DFT results

| Formula | Space group | Case | Theory | Remark | Result | experiment |
|---|---|---|---|---|---|---|
| hafnium tantalum carbide Hf4TaC5 | I4/mmm, #139 | - | MACE-MPA-0 (machine-learned potential) | - | volume 12.2 Å³ per atom | - |
| In3PAs2 | P3m1, #156 | - | LDA | - | volume 26.7 Å³ per atom | - |
| ordered GaSe0.5S0.5 | P63mc, #186 | -1% axial strain in the [1-100] direction | PBE+D3(BJ) | - | lattice constant a 3.654 Å; lattice constant c 15.72 Å; density 4.548 g/cm³; mean distance to the nearest neighbour 2.401 Å; shortest distance from Ga to its first shell of neighbours 2.360 Å; longest distance from Ga to its first shell of neighbours 2.447 Å | - |
| CdZnO2 | P3m1 | -0.5% biaxial strain in the (0001) plane | PBE | doubtful: the gap is so narrow that the bands may be crossed or inverted | calculated smallest direct gap 0.051 eV | - |
| titanium dioxide(B) | C2/m, #12 | (001)-plane biaxial strain: +2.4%, cell clamped out of plane | PBEsol | doubtful | hole mass (harmonic mean over directions) 3.900 m_e | unstrained TiO2 (anatase, I41/amd): hole mass = 0.8 m_e (298 K) |
| Cu2Se | Pn-3m | - | GLLB-SC | - | mean electron effective mass 0.29 electron masses | - |
| MoS2 | - | sheet, +0.8% biaxial strain in its plane | HSE06@PBE | - | ionization potential 6.08 eV | - |
| Ni2PI | Cm, #8 | (001) plane strained biaxially by +1.2% | PBE | - | volume 18.5 Å³ per atom | - |
| barium lanthanum niobium oxide Ba2LaNbO6 | C2/m, #12 | (001) plane strained biaxially by -1.2% | PBEsol | - | mean electron effective mass 0.78 electron masses | - |
| AgIn | C2/m | +3% biaxial strain in the (001) plane, other dimensions held | LDA | without LO-TO splitting | highest zone-center phonon frequency 151 cm⁻¹ | - |
| gallium antimonide | I-4m2, #119 | uniaxial [110] strain of -2.25%, laterally clamped | RPBE | - | lowest optical phonon at the zone centre (negative if imaginary) 55.98 cm⁻¹ | - |
| GeYInSe4 | I-4m2 | - | PBE | doubtful: it includes the strain energy of another functional's geometry | formation energy -0.78 eV per atom | - |
| BaAl2 | Fd-3m | - | r2SCAN+SOC | - | calculated band gap 0.00 eV | - |
| 2H-silver gallium oxide | - | (0001) plane strained biaxially by -1.2% | PBE+D3 | - | hole mass (harmonic mean over directions) 1.372 m_e | - |
| GST124 | - | 2D slab, in-plane strain: +1%, biaxial | r2SCAN | - | energy relative to the unstrained cell 1.570 meV/atom; mean in-plane stress, positive in tension 1.179 N/m | - |
| wurtzite beryllium telluride | - | (0001) plane strained biaxially by +0.75% | PET-MAD-S 1.6 (machine-learned potential) | - | energy relative to the unstrained cell 1.041 meV/atom; mean in-plane stress, positive in tension 0.965 GPa | - |
| In3GaP4 | R3m | +1.5% uniaxial strain along [0001] | PBEsol | - | mean electron effective mass 0.05 electron masses | - |
| Hg3SeTe2 | P3m1 | - | PET-OMAD-S+D3(BJ) (machine-learned potential) | - | volume 31.5 Å³ per atom | - |
| Ca2WMoO8 | C2 | +1% biaxial strain in the (010) plane | HSE06@PBE | - | calculated smallest direct gap 5.119 eV | - |
| ordered Hf0.25Zr0.75O2 | Pmm2, #25 | - | PBE | doubtful | hole mass (harmonic mean over directions) 1.596 m_e | - |
| lithium bromide | P63/mmc, #194 | - | PBE | - | lattice constant a 3.860 Å; lattice constant c 6.454 Å; density 3.463 g/cm³; mean distance to the nearest neighbour 2.752 Å; shortest distance from Li to its first shell of neighbours 2.752 Å; longest distance from Li to its first shell of neighbours 2.752 Å | LiBr (phase not stated): density = 3.464 g/cm³ (298 K, cubic) |
| ordered Si0.5Ge0.2Sn0.3 | R3m, #160 | under 6 GPa pressure | PBEsol | - | change in volume -7.402 % | - |
| GeTe | F-43m | - | LDA | - | volume 35.0 Å³ per atom | GeTe (Fm-3m): volume = 27.16 Å³/atom (diffraction) |
| Ba3Ga3Si2TaO14 | P321 | - | SevenNet-0 (machine-learned potential) | - | volume 14.8 Å³ per atom | volume = 14.17 Å³/atom (298 K, diffraction) |